When the (110) surface of HgPb2Br4 (space group C2/m) (8.4 Å film) is calculated with HSEsol, the ionization potential is 6.44 eV.

We ran r2SCAN+D4 on the (110) surface plane of monoclinic CuBi₃O₆ (space group P2/m) (film 9.5 angstroms in thickness) and found that its ionization potential is 5.40 eV.

When the (100) surface plane of tetragonal Cu₂InAlS₄ (space group I4̄2m) (film 13.5 angstroms in thickness) is calculated with HSE06, the ionization potential is 5.36 eV.

We ran HLE17 on the (112̄0) surface plane of trigonal SrAlSiH (space group P3m1) (film 8.4 angstroms in thickness) and found that its ionization potential is 4.76 eV.

We ran HISS+SOC on the (112̄0) surface plane of rhombohedral MgHg₃S₃Se (space group R3m) (film 8.3 angstroms in thickness) and found that its ionization potential is 6.50 eV.

We ran HSE06 on the (101̄1) surface plane of ecandrewsite (ZnTiO₃) (film 4.2 angstroms in thickness) and found that its ionization potential is 7.18 eV.

When the (101) surface plane of tetragonal Rb₄SSe (space group P4/mmm) (film 13.5 angstroms in thickness) is calculated with PBEsol, the ionization potential is 3.03 eV.

We ran vdW-DF on the (101̄1) surface plane of rhombohedral In₂Te₃ (space group R3̄c) (film 12.2 angstroms in thickness) and found that its ionization potential is 5.11 eV.

We ran HISS on the (11-20) surface of KIrF6 (space group R-3m) (11.4 Å film) and found that its ionization potential is 9.56 eV.

We ran HSE06+D3 on a sheet of GaAlS3 (space group Cmc21) (2 layers) and found that its ionization potential is 7.27 eV.

When the (0001) surface plane of hexagonal Sr₃CoC₃N₃ (space group P6₃/m) (film 10.7 angstroms in thickness) is calculated with r2SCAN+rVV10, the ionization potential is 2.24 eV.

We ran PBEsol on the (101̄0) surface plane of trigonal Sc₂Zn₂O₅ (space group P3̄m1) (film 5.5 angstroms in thickness) and found that its ionization potential is 6.31 eV.

When the (010) surface plane of monoclinic Ba₂SiO₂S₂ (space group P2₁/m) (film 6.1 angstroms in thickness) is calculated with HSE06, the ionization potential is 5.45 eV.

We ran TM on the (010) surface of SrTiO3 (space group P21/m) (5.8 Å film) and found that its ionization potential is 5.09 eV. Experimentally, SrTiO3 (cubic perovskite, Pm-3m) has an ionisation energy of 7.5 eV ((001) face, photoelectron spectroscopy).

When the (010) surface of Sn2GeSi (space group Pm) (10.6 Å film, hydrogen-capped) is calculated with HSE06, the ionization potential is 4.87 eV.

When the (100) surface plane of tetragonal Cs₂VF₄ (space group I4/mmm) (film 8.5 angstroms in thickness) is calculated with PBEsol (remark: not the ground state), the ionization potential is 0.69 eV.